BEEF-vdW gives Fe7InCN [F-43m] a mean atomic volume of 11.6 Å3/atom. rev-vdW-DF2 predicts that InGa5TeSe3S2 [Cm] has a computed band gap of 0.70 eV. PET-OMat-S (machine-learned potential) predicts that Si-site Se (SeSi) in thortveitite (Sc2Si2O7) (1 in 8) has a substitutional energy of 7.94 eV. PET-MAD-S 1.6+D3(BJ) (machine-learned potential) predicts that ZrNAt [Pmmn] has a mean atomic volume of 25.1 Å3/atom. HSE gives VWRh6 [P-6m2] a density of states within about 0.4 eV of the Fermi energy of 0.516 states/eV per atom. r²SCAN predicts that neutral Pd on the Cu site (PdCu) in Y4Pd3Cu [Pmm2] (32-atom cell, from the pure elements) has an energy of formation of -1.35 eV. r²SCAN gives Ta6WC7 [P-1] a cell parameter a of 4.441 angstrom, a b lattice parameter of 5.449 angstrom and a unit-cell edge length c of 7.039 angstrom. GGA-PBEsol predicts that neutral Zr on the Nb site (ZrNb) in ZrNb2P [Cmcm] (24-atom cell, from the pure elements) has an energy of formation of 0.11 eV. HSE gives the (10-10) surface of Sr2Au3Al6 [P-62m] (6.9 Å film) a computed band gap of 0.00 eV. In the lab, BP (F-43m) shows a band gap of 2.0 eV (298 K). HSE gives cubic BP a computed largest energy gap near the Fermi level of 1.952 eV and a computed gap between the highest occupied and lowest unoccupied levels of 1.952 eV. GGA-PBEsol predicts that a neutral vacancy on the Pd sublattice (VPd) (11-fold site) in Pd5AuAs [P4/mmm] (28-atom cell, from the pure elements) has an energy of formation of 1.20 eV. PET-MAD-S 1.6 (machine-learned potential) predicts that a neutral vacancy on the Al sublattice (VAl) in Pd3Al [I4/mcm] (32-atom cell, Al-rich) has an energy of formation of 3.58 eV. HSE gives the (10-10) surface of Hf6Sb2As [P-62m] (19.4 Å film) a computed band gap of 0.00 eV. r2SCAN+rVV10 predicts that Ni substituting for Ta (6-fold site) in TaN [P-62m] (1 in 18) has a density of states within about 0.4 eV of the Fermi energy of 0.155 states/eV per atom, a DOS spin polarization near EF of 6.46 %, a net spin magnetization integrated over the cell of 1.161 Bohr magnetons and a largest single-site spin moment (m_max) of 1.023 Bohr magnetons. mBEEF predicts that a MnFe3Co(1 1 0) slab [Imm2] (6.0 Å film) (remark: doubtful: it includes the strain energy of another functional's geometry) has a surface formation energy of 1.95 J/m2. LDA gives Cl-site Se (SeCl) in Sn2F3Cl [P2_13] (1 in 4) a computed largest energy gap near the Fermi level of 2.563 eV and a computed gap between the highest occupied and lowest unoccupied levels of 0.000 eV. r²SCAN predicts that Si-site Ga (GaSi) in HfRh4Zn2Si [P4/mmm] (1 in 4) has a substitutional energy of 0.04 eV. PET-OMAD-S (machine-learned potential) predicts that a neutral Pd vacancy (next to 4 As and 8 Pd) in Pd2As [Cc] (36-atom cell, As-rich) has an energy of formation of 0.41 eV. WC gives Os4Ga [I4/m] (remark: doubtful: it includes the strain energy of another functional's geometry) an E_form of 0.24 eV per atom. r²SCAN predicts that the (110) surface of TiNbCN [C2/m] (7.8 Å film) has a nearest-neighbor distance averaged over all atoms of 2.025 angstrom, a vertical distance between the film's topmost and bottommost nuclei of 6.966 angstrom and a closest atom–atom distance of 1.964 angstrom. WC predicts that a neutral vacancy on the Ba sublattice (VBa) (site 1 of 2) in Ba3Sc2WO9 [P-3m1] (30-atom cell) (remark: doubtful: the moment doesn't fit the electron count, so bands are partly filled on this k-mesh) has a net spin magnetization integrated over the cell of 1.323 Bohr magnetons and a largest single-site spin moment (m_max) of 0.366 Bohr magnetons. r²SCAN predicts that O-site N (NO) (2-fold site) in SrH2PbO2Br2 [Cm] (1 in 16) (remark: doubtful: the result may have an error that comes from the set-up or the analysis) has a largest single-site spin moment (m_max) of 0.268 Bohr magnetons. r²SCAN predicts that Hf substituting for Sr in Sr2CoPdN [P4/mmm] (1 in 12) has a substitutional energy of -0.39 eV. r²SCAN gives Ca3TaN3 [Cmcm] (remark: doubtful) an orientationally averaged effective hole mass (harmonic average) of 0.534 m_e. HISS+SOC gives the (100) surface of RbSr2BiO5 [Immm] (8.5 Å film) a computed direct band gap of 3.547 eV. HSE06+D3(BJ) predicts that S-site P (PS) in NbMoSSe3 [Pmm2] (1 in 4) has a density of states within about 0.4 eV of the Fermi energy of 0.318 states/eV per atom. r²SCAN predicts that Hf-site Sc (ScHf) (15-fold site) in Hf5Si3 [P6_3/mcm] (3.33% Sc) has a density of states within about 0.4 eV of the Fermi energy of 0.447 states/eV per atom. In experiments on Li2CdGeS4 (Pmn21), the volume is 21.10 Å³/atom (296 K, diffraction). GGA-PBEsol gives wurtzite-stannite Li2CdGeS4 a mean atomic volume of 20.9 Å3/atom. HSE gives a PtZn3(1 0 0) slab [I4/mmm] (7.5 Å film) a computed band gap of 0.00 eV. SevenNet-0 (machine-learned potential) gives Ti substituting for Hf (14-fold site) in Hf4O [Pm-3m] (1 in 32) a substitutional energy of -0.12 eV. SevenNet-0 (machine-learned potential) predicts that a Sr2PtZn(0 1 0) slab [P2_1/m] (6.6 Å film) has a surface formation energy of 0.46 J/m2. LAK predicts that a TaRuAu(1 1 0) slab [I4mm] (11.7 Å film) (remark: doubtful: it includes the strain energy of another functional's geometry) has a surface formation energy of 1.72 J/m2.